According to SCAN, HfPtSn (F-43m) has a cell volume per atom of 20.8 Å³ per atom. Experiment gives it a volume of 20.94 Å³/atom (diffraction).
According to vdW-DF2, Fe3Al2Si4 (Cmcm) has a cell volume per atom of 13.2 Å³ per atom. Experimentally, it has a volume of 12.81 Å³/atom (293 K, diffraction).
According to PBE+D3, CsLu7S11 (Cmce) has a cell volume per atom of 24.6 Å³ per atom. Experiment gives it a volume of 25.13 Å³/atom (293 K, diffraction).
At the hybrid DFT (HSE06) level, USi₂ (I4₁/amd) shows a cell volume per atom of 18.9 Å³ per atom. Experiment gives it a volume of 18.14 Å³/atom (diffraction).
According to DFT (r2SCAN), TaCl₄ (C2/m) has a cell volume per atom of 26.1 Å³ per atom. Measurements on TaCl4 (C2/m) find a volume of 24.57 Å³/atom (diffraction).
At the PBE+U level, PbVO3Cl (Pnma) shows a cell volume per atom of 17.5 Å³ per atom.
According to BLYP, RuIn₃ (P4₂/mnm) has a cell volume per atom of 24.7 Å³ per atom.
At the revPBE+D3 level, LiBaB₉O₁₅ (R3̄c) shows a cell volume per atom of 11.7 Å³ per atom. Measurements on it find a volume of 11.43 Å³/atom (diffraction).
According to vdW-DF2, SrMgF₄ (P2₁) has a cell volume per atom of 14.0 Å³ per atom. In experiments on SrMgF4 (P21), the volume is 13.20 Å³/atom (150 K, diffraction).
According to AM05, β-HfB₂O₅ has a cell volume per atom of 8.5 Å³ per atom.
According to PBE+D3, TaPt3 (P21/m) has a cell volume per atom of 15.5 Å³ per atom. Measurements on it find a volume of 15.35 Å³/atom (diffraction).
At the DFT-PBEsol level, orthorhombic GeS (Pnma) shows a cell volume per atom of 19.6 Å³ per atom. In experiments on it, the volume is 20.48 Å³/atom (diffraction).